DFT results

tetragonal yttrium cobalt phosphide YCo2P2 (I4/mmm, #139) by PET-OMat-S (machine-learned potential) => lowest zone-centre optic mode frequency (negative when imaginary) 167.8 cm^-1
cubic barium lanthanum scandium oxide BaLaSc2O6 (Fm-3m, #225) by GGA-PBEsol => calculated energy band gap 0.0 eV
tetragonal LaPdGe2Sn (I4mm, #107) by PET-OMat-S (machine-learned potential) => mean atomic volume 23 Å^3/atom
monoclinic Rb2ZrClI3Br2 (Cm, #8) by r2SCAN+rVV10+SOC => formation energy -1.9 eV per atom
tetragonal lithium sodium tantalum sulfide Li2NaTaS4 (P-42m, #111), +4.5% biaxial strain in the (001) plane by r²SCAN => ε(0) 4
Sr3CaZn2 (P4/mmm) by SevenNet-0 (machine-learned potential) (remark: without LO-TO splitting) => highest optical phonon frequency at Γ 112 cm^-1
hexagonal Ta-Rh compound TaRh3 (P63/mmc, #194), on the lattice of WRh3 by optB86b-vdW => near-Fermi-level density of states (DOS, window half-width ≈ 0.2 eV) 0.654 states/eV per atom
trigonal VWCN (P3m1, #156), +1.6% uniaxial strain along [11-20], other dimensions held by PET-OMat-S (machine-learned potential) => strain energy 4.792 meV atom⁻¹, uniaxial stress σ (positive in tension) 9.783 GPa
CdSiBr6 (R-3) by LDA (remark: doubtful) => mean clamped-ion dielectric constant 5.665, directionally averaged long-wavelength refractive index 2.380
hexagonal titanium lithium arsenide Ti6LiAs2 (P-62m, #189) by GGA-PBEsol => elastic modulus C33 168.7 GPa, elastic modulus C44 89.04 GPa, Poisson's ratio from the Hill-averaged bulk and shear moduli 0.263, longitudinal wave speed cL in a polycrystal 6.477 km/s, polycrystalline shear wave velocity 3.672 km/s, θD^el 488.7 K
hexagonal Nb4VCN4 (P-6m2, #187) by PET-OMat-S (machine-learned potential) => formation energy -0.9 eV per atom
LaInAl2N4 (I-4) by MS1 => formation energy -0.9 eV per atom
trigonal Fe-Al compound Fe2Al3 (P-3m1, #164), on the lattice of Fe2Ga3 by PBEsol+SOC => net magnetization 0.7 Bohr magnetons per atom
orthorhombic CuCN2 (Cmcm, #63) by HSE06 (remark: doubtful: it relaxed to a cell whose proportions differ from the given one's by over 8%) => formation energy 0.5 eV per atom
trigonal BTe (P-3m1, #164) by LDA (remark: without LO-TO splitting) => highest optical phonon frequency at Γ 1009 cm^-1
Ta2CrMn2Co (C2/m) by SevenNet-0 (machine-learned potential) => G_VRH 39.43 GPa, Hill Young's modulus EH 110.7 GPa, highest zone-center phonon frequency of the computed cell 305.5 cm^-1, mixing enthalpy with respect to R-3m Ta2CrMn3 and R-3m Ta2CrCo3 16.15 meV atom⁻¹, Poisson's ratio from the Hill-averaged bulk and shear moduli 0.404, longitudinal wave speed cL in a polycrystal 4.471 km/s
ZnTiTa (P4/nmm) by r²SCAN => near-Fermi-level density of states (DOS, window half-width ≈ 0.2 eV) 0.685 states/eV per atom, isotropically averaged Drude plasma energy 4.188 eV, ab-plane unscreened plasma frequency 4.837 eV, unscreened plasma frequency along c 2.414 eV, directionally averaged resistivity–mean free path product 12.02 10⁻¹⁶ Ω m², product of resistivity and electron mean free path in the ab plane 9.232 10⁻¹⁶ Ω m²
rhombohedral indium lutetium aluminum sulfide In2LuAlS6 (R3, #146) by GGA-PBEsol => mean atomic volume 21 Å^3/atom
orthorhombic lead selenide Pb3Se4 (Pbam, #55) by r2SCAN-L => calculated energy band gap 0.0 eV
monoclinic Ge4S2SeTe (C2/m, #12) by LC-ωPBE => mean atomic volume 23 Å^3/atom
trigonal Al3N2As (P3m1, #156) by r²SCAN (remark: without LO-TO splitting) => highest optical phonon frequency at Γ 761 cm^-1
trigonal RbNiPF6 (P3, #143) by HSE06 => D_calc 2.902 g/cm³, nearest-neighbor distance averaged over all atoms 1.835 Å, a-axis lattice constant 6.724 Å, c-axis lattice parameter 4.226 Å, mean distance d_avg of the 6 nearest atoms from the P site 2.295 Å
tetragonal Ti4Ni4In2BiSb (I-4, #82) by SOGGA11 => calculated energy band gap 0.4 eV
orthorhombic GeSi5 (Imm2, #44) by HSE06 (remark: doubtful: it includes the strain energy of another functional's geometry) => formation energy 0.0 eV per atom
cubic Zr-Ag-Zn compound ZrAgZn2 (Fm-3m, #225) by r²SCAN => lowest zone-centre optic mode frequency (negative when imaginary) 125.5 cm^-1
WC-type HfS, -1.2% biaxial strain in the (11-20) plane by r²SCAN => strain perpendicular to the (11-20) plane 1.057 %
tetragonal magnesium zinc oxide MgZnO2 (I41/amd, #141), at 2.5 GPa by GGA-PBEsol => lowest zone-centre optic mode frequency (negative when imaginary) 159.3 cm^-1, orientation-averaged phonon thermal conductivity at 300 K 16.43 W/m·K, in-plane (⊥ c) lattice thermal conductivity at 300 K 16.97 W/m·K, c-axis κ_lat at 300 K 15.34 W/m·K, directionally averaged lattice thermal conductivity at 300 K without isotope scattering 16.65 W/m·K
orthorhombic lanthanum niobium oxide LaNbO4 (Cmc21, #36) by GW (G0W0@PBEsol) => calculated energy band gap 4.5 eV; vs measured: LaNbO4 (monoclinic fergusonite, C2/c): band gap = 4.35 eV (powder, UV-vis diffuse reflectance)
orthorhombic Ru-Pt-Ni compound Ru2PtNi (Pmmm, #47) by PET-OMAD-S (machine-learned potential) => mean atomic volume 13 Å^3/atom
trigonal strontium molybdenum fluoride SrMoF6 (P312, #149) by PET-OMat-S (machine-learned potential) => mean atomic volume 18 Å^3/atom
orthorhombic FrRbKNaOBr2 (Imm2, #44) by PET-MAD-S 1.6+D3(BJ) (machine-learned potential) => K0 16 GPa
hexagonal Ru-Rh compound Ru5Rh (P-62m, #189) by GGA-PBEsol => near-Fermi-level density of states (DOS, window half-width ≈ 0.2 eV) 0.801 states/eV per atom, isotropically averaged Drude plasma energy 6.739 eV, ab-plane unscreened plasma frequency 6.389 eV, unscreened plasma frequency along c 7.389 eV, directionally averaged resistivity–mean free path product 6.207 10⁻¹⁶ Ω m², product of resistivity and electron mean free path in the ab plane 6.989 10⁻¹⁶ Ω m²